Computed values

With PBEsol, we obtain for Al2BAs3 (Imm2) a theoretical smallest direct gap of 0.906 eV. Calculations on ordered W₀.₅Mo₀.₅Se₀.₂₅Te₁.₇₅ (P3m1, no. 156) ([11̄00] axis strained uniaxially by +2%) with evGW0@PBEsol yield a theoretical smallest direct gap of 0.907 eV. Calculations on Cl6 Cs1 Hg1 Tl1 (P312, no. 149) ([112̄0] axis strained uniaxially by +2%) with AM05 yield a theoretical smallest direct gap of 2.126 eV. Calculations on Pb4S2SeTe (R3m) with r²SCAN yield a theoretical smallest direct gap of 0.783 eV. With HSE06, we obtain for Ba2Au2HfS5 (C2/m) a theoretical smallest direct gap of 0.876 eV. Calculations on InAlPAs (P3m1) (-3% uniaxial strain along [1-100]) with M11 yield a theoretical smallest direct gap of 5.610 eV. With HSE06, we obtain for C₆H₈Cl₂N₂Ni (P2/c, no. 13) a theoretical smallest direct gap of 3.763 eV. With HSE06, we obtain for ScZrTaO6 (P42nm) (at 5 GPa) a theoretical smallest direct gap of 4.766 eV. With HSE06@PBE, we obtain for F1 O4 Se1 Tl3 (I4/mcm, no. 140) a theoretical smallest direct gap of 4.087 eV. Calculations on BaCuBiS3 (P21/m) (+1.5% uniaxial strain along [010], other dimensions held) with GW (G₀W₀@r²SCAN) yield a theoretical smallest direct gap of 1.396 eV. With HSEsol, we obtain for Ag2LiSbS4 (I-42m) a theoretical smallest direct gap of 1.643 eV and a hole mass (harmonic mean over directions) of 0.504 m_e. With r²SCAN, we obtain for ordered Hg₀.₄Cd₀.₆S₀.₂Se₀.₈ (R3m, no. 160) (in the Hg₂Zn₃SSe₄ lattice) a theoretical smallest direct gap of 0.264 eV. Calculations on Mg2 S4 Sn1 (I4̄2m, no. 121) with BLYP+D3(BJ) yield a theoretical smallest direct gap of 1.901 eV. In the lab, Mg2 S4 Sn1 (orthorhombic, Pnma) shows a band gap of 2.05 eV (approximate). Calculations on Cd1 I3 Li1 (C2/m, no. 12) ([100] axis strained uniaxially by +0.8%) with HSE06+D3 yield a theoretical smallest direct gap of 3.639 eV. Calculations on cinnabar CdTe (P3121) (+2.4% shear strain between [11-20] and [0001]) with HSE06 (remark: doubtful) yield a theoretical smallest direct gap of 0.916 eV and a median energy of the optical transitions of 4.067 eV. In experiments on unstrained CdTe (sphalerite, F-43m), the band gap is 1.5 eV (at Γ). Calculations on scheelite-type scandium vanadate (-1% biaxial strain parallel to (001)) with SCAN+rVV10 yield a theoretical smallest direct gap of 2.873 eV. Experiment gives unstrained ScVO4 (I41/amd) an optical gap of 3.49 eV (77 K, lowest band of the luminescence excitation spectrum). With DD-r²SCANH, we obtain for Ag3 F7 Hf1 (Cm, no. 8) a theoretical smallest direct gap of 5.093 eV. With r²SCAN+rVV10, we obtain for palladium diselenide (P2₁/c, no. 14) (-3% biaxial strain in (010), no Poisson relaxation) a theoretical smallest direct gap of 0.570 eV. With optB88-vdW, we obtain for C₇H₈N₄Te (P2₁, no. 4) (pressurized to 3 GPa) a theoretical smallest direct gap of 1.241 eV. Calculations on C13H12N2O2 (P-1) (+2.4% biaxial strain in the (001) plane, other dimensions held) with RS-DDH yield a theoretical smallest direct gap of 5.580 eV. Calculations on n = 2 Ruddlesden–Popper Ba₃Hf₂S₇ (under +3.6% shear between [110] and [001]) with HSE06 yield a theoretical smallest direct gap of 1.716 eV, an energy relative to the unstrained cell of 2.855 meV/atom and a shear stress of 0.973 GPa. Calculations on C₃H₅N₅ (P2₁/c, no. 14) (pressurized to 2 GPa) with DD-RSH-CAM yield a theoretical smallest direct gap of 6.799 eV. Calculations on trigonal Se (P3121) with HSE06+D3 yield a theoretical smallest direct gap of 2.422 eV. In the lab, it shows a smallest direct gap of 1.95 eV (at an unstated temperature). With HSE06, we obtain for Ga2Al4P5As (P3m1) (-3% biaxial strain in the (0001) plane) a theoretical smallest direct gap of 2.924 eV, a median energy of the optical transitions of 5.810 eV, an energy relative to the unstrained cell of 25.00 meV/atom and a mean in-plane stress, positive in tension of -6.442 GPa. Calculations on Sb2S7 (P-1) (-3% biaxial strain in the (001) plane) with HSE06+D3(BJ) yield a theoretical smallest direct gap of 1.860 eV. Calculations on Ga3 S1 Se2 (P3m1, no. 156) with HSE06+D3 yield a theoretical smallest direct gap of 2.001 eV. With r²SCAN, we obtain for indium vanadate-V (+2% biaxial strain in (100), no Poisson relaxation) a theoretical smallest direct gap of 1.888 eV. Calculations on C₄H₈N₁₀O₈ (P1̄, no. 2) (pressurized to 1 GPa) with HSE06+D3(BJ) (remark: doubtful: the cell isn't fully relaxed) yield a theoretical smallest direct gap of 3.904 eV and a hole mass (harmonic mean over directions) of 7.843 m_e. Calculations on Mg1 Pb2 Se5 Sn2 (R3m, no. 160) with HSE06 yield a theoretical smallest direct gap of 0.422 eV. Calculations on Al2 As3 Na2 (P2₁/c, no. 14) with HSE06 yield a theoretical smallest direct gap of 1.901 eV. Calculations on TiNBr (R-3m) (-0.75% biaxial strain in the (0001) plane) with HSE06+D3(BJ) yield a theoretical smallest direct gap of 2.257 eV. With HSE06, we obtain for Br6 Ru1 Ti1 (P3̄1m, no. 162) a theoretical smallest direct gap of 1.582 eV.